{"compound": "SiTeS", "space_group": "P21/c", "method": "r2SCAN+rVV10", "calculated smallest valence-to-conduction band separation at the same k-point [eV]": 2.23, "calculated band gap with SOC [eV]": 2.12}
{"compound": "monoclinic AgAuP3", "space_group": "C2/m", "method": "DFT (r2SCAN)", "calculated smallest valence-to-conduction band separation at the same k-point [eV]": 1.02, "calculated band gap with SOC [eV]": 0.19}
{"compound": "Th2N2Se", "space_group": "P-3m1", "method": "DFT (r2SCAN)", "calculated smallest valence-to-conduction band separation at the same k-point [eV]": 1.89, "calculated band gap with SOC [eV]": 1.62}
{"compound": "tetragonal CuAlGeSe4", "space_group": "I-4", "method": "DFT (r2SCAN)", "calculated smallest valence-to-conduction band separation at the same k-point [eV]": 1.39}
{"compound": "orthorhombic Ba2ZnSe3", "space_group": "Pnma", "method": "r2SCAN+rVV10", "calculated smallest valence-to-conduction band separation at the same k-point [eV]": 2.12}
{"compound": "tetragonal ThFeAsN", "space_group": "P4/nmm", "method": "DFT (r2SCAN)", "calculated smallest valence-to-conduction band separation at the same k-point [eV]": 0.52, "calculated band gap with SOC [eV]": 0.28}
{"compound": "perovskite lanthanum tungsten nitride", "method": "DFT (r2SCAN)", "calculated smallest valence-to-conduction band separation at the same k-point [eV]": 1.69, "calculated band gap with SOC [eV]": 1.38, "observed": "smallest direct gap 2.2 eV (powder), band gap 1.2 eV (powder)"}
{"compound": "SrMgF4", "space_group": "Cmcm", "method": "DFT (r2SCAN)", "calculated smallest valence-to-conduction band separation at the same k-point [eV]": 7.46}
{"compound": "orthorhombic Ca4N2S", "space_group": "Cmcm", "method": "DFT (r2SCAN)", "calculated smallest valence-to-conduction band separation at the same k-point [eV]": 1.54}
{"compound": "trigonal SiAs4Te7", "space_group": "P-3m1", "method": "r2SCAN+rVV10", "calculated smallest valence-to-conduction band separation at the same k-point [eV]": 0.21, "calculated band gap with SOC [eV]": 0.00}
{"compound": "tetragonal HgBeTe2", "space_group": "I-42d", "method": "r2SCAN+rVV10", "calculated smallest valence-to-conduction band separation at the same k-point [eV]": 1.47, "calculated band gap with SOC [eV]": 1.18}
{"compound": "alpha-Hf2O(PO4)2", "space_group": "C2/m", "method": "DFT (r2SCAN)", "calculated smallest valence-to-conduction band separation at the same k-point [eV]": 5.75, "calculated band gap with SOC [eV]": 5.55}
{"compound": "Ag2CdZn3Ga2S8", "space_group": "P1", "method": "DFT (r2SCAN)", "calculated smallest valence-to-conduction band separation at the same k-point [eV]": 2.00}
{"compound": "rhombohedral TlBS2", "space_group": "R-3m", "method": "DFT (r2SCAN)", "calculated smallest valence-to-conduction band separation at the same k-point [eV]": 2.23, "calculated band gap with SOC [eV]": 2.00}
{"compound": "eitelite Na2Mg(CO3)2", "method": "DFT (r2SCAN)", "calculated smallest valence-to-conduction band separation at the same k-point [eV]": 5.37}
{"compound": "Ca3Al3TaSi2O14", "space_group": "P321", "method": "DFT (r2SCAN)", "calculated smallest valence-to-conduction band separation at the same k-point [eV]": 5.36, "calculated band gap with SOC [eV]": 5.23}
{"compound": "hexagonal La3CuGeS7", "space_group": "P6_3", "method": "DFT (r2SCAN)", "calculated smallest valence-to-conduction band separation at the same k-point [eV]": 2.18, "observed": "band gap 2.57 eV (hexagonal, approximate)"}
{"compound": "hexagonal SrSn3O4", "space_group": "P-62c", "method": "DFT (r2SCAN)", "calculated smallest valence-to-conduction band separation at the same k-point [eV]": 2.00, "calculated band gap with SOC [eV]": 2.00}
{"compound": "Ag2PtF6", "space_group": "R-3", "method": "r2SCAN+rVV10", "calculated smallest valence-to-conduction band separation at the same k-point [eV]": 2.62, "calculated band gap with SOC [eV]": 2.56}
{"compound": "orthorhombic PbReO4Cl", "space_group": "Pmn2_1", "method": "DFT (r2SCAN)", "calculated smallest valence-to-conduction band separation at the same k-point [eV]": 3.91, "calculated band gap with SOC [eV]": 3.48}
{"compound": "tetragonal HfTiO4 (hafnium titanate)", "space_group": "I-4m2", "method": "DFT (r2SCAN)", "calculated smallest valence-to-conduction band separation at the same k-point [eV]": 2.92, "calculated band gap with SOC [eV]": 2.63, "observed": "HfTiO4 (orthorhombic, Pbcn): optical gap 3.42 eV (film, annealed, indirect allowed transition, XPS Hf:Ti 0.38:0.62, optical absorption)"}
{"compound": "orthorhombic GeVF4", "space_group": "Pmn2_1", "method": "r2SCAN+U", "calculated smallest valence-to-conduction band separation at the same k-point [eV]": 2.20}
{"compound": "trigonal Ca2MgO3", "space_group": "P-3m1", "method": "DFT (r2SCAN)", "calculated smallest valence-to-conduction band separation at the same k-point [eV]": 5.18}
{"compound": "Al10Si2O19", "space_group": "Pm", "method": "DFT (r2SCAN)", "calculated smallest valence-to-conduction band separation at the same k-point [eV]": 4.69}
{"compound": "Ca2ZrSi4O12", "space_group": "P21/m", "method": "DFT (r2SCAN)", "calculated smallest valence-to-conduction band separation at the same k-point [eV]": 5.76}
{"compound": "altaite (lead telluride)", "method": "r2SCAN+rVV10", "calculated smallest valence-to-conduction band separation at the same k-point [eV]": 1.02, "calculated band gap with SOC [eV]": 0.09, "observed": "smallest direct gap 0.32 eV (rocksalt, 300 K, direct), band gap 0.31 eV (direct)"}
{"compound": "tetragonal CuIn3Sb2Te2", "space_group": "P-4m2", "method": "r2SCAN+rVV10", "calculated smallest valence-to-conduction band separation at the same k-point [eV]": 0.13, "calculated band gap with SOC [eV]": 0.00}
{"compound": "orthorhombic K2YNb5O15", "space_group": "Cmmm", "method": "DFT (r2SCAN)", "calculated smallest valence-to-conduction band separation at the same k-point [eV]": 2.87}
{"compound": "CdCN3H6Br3", "space_group": "C2/c", "method": "r2SCAN+rVV10", "calculated smallest valence-to-conduction band separation at the same k-point [eV]": 3.84}
{"compound": "rhombohedral CdPtF6", "space_group": "R-3", "method": "DFT (r2SCAN)", "calculated smallest valence-to-conduction band separation at the same k-point [eV]": 2.83, "calculated band gap with SOC [eV]": 2.65}
{"compound": "rhombohedral LiUO3", "space_group": "R3c", "method": "r2SCAN+U", "calculated smallest valence-to-conduction band separation at the same k-point [eV]": 2.38, "calculated band gap with SOC [eV]": 2.08}
{"compound": "La3CuSiSe7", "space_group": "P63", "method": "r2SCAN+rVV10", "calculated smallest valence-to-conduction band separation at the same k-point [eV]": 1.95}